GLLB-SC predicts that HfTi3O8 (C222, no. 21) has a mean electron mass of 0.93 electron masses.
PET-OMat-S (machine-learned potential) gives Ge3Hf3N8 (P-6) a bulk modulus of 141 GPa.
r2SCAN gives Hf4ZrCN4 (Imm2, no. 44) (-2.4% biaxial strain in the (001) plane) (remark: doubtful) an energy relative to the unstrained cell of 25.82 meV/atom.
LDA predicts that K3NaMnCl6 (R-3c) (spins ferromagnetic) has a largest spin moment on one atom of 4.233 μB.
SCAN gives K2ZnO2 (Immm, no. 71) a calculated band gap of 0.78 eV.
r2SCAN+SOC gives HfCSe4 (C2/m, no. 12) (remark: doubtful: it includes the strain energy of another functional's geometry) an energy of formation of -0.14 eV per atom.
optB86b-vdW gives an atomically thin sheet of manganese thiophosphate (remark: not the ground state) a work function of 5.21 eV.
LDA gives Ca2RuNbO6 (I4/m, no. 87) a density of states within about 0.2 eV of the Fermi level of 0.403 states/eV per atom, a spin polarisation near the Fermi level of -76.12 % and a largest spin moment on one atom of 0.766 μB.
In the lab, YTaO4 (P2/c) at ambient pressure shows a band gap of 5.1 eV (powder, absorption edge and luminescence excitation). GW (G₀W₀@PBE) predicts that yttrium orthotantalate (Cmmm, no. 65) (at 7.5 GPa) has a calculated band gap of 4.29 eV.
PBEsol gives Ge3Si (P3m1) an energy of formation of 0.02 eV per atom.
r2SCAN+rVV10 gives an atomically thin sheet of W2S3Se (remark: doubtful) an ionization potential of 5.54 eV.
MACE-MPA-0 (machine-learned potential) predicts that Zr2SiGe (Pmmm) has a bulk modulus of 125 GPa.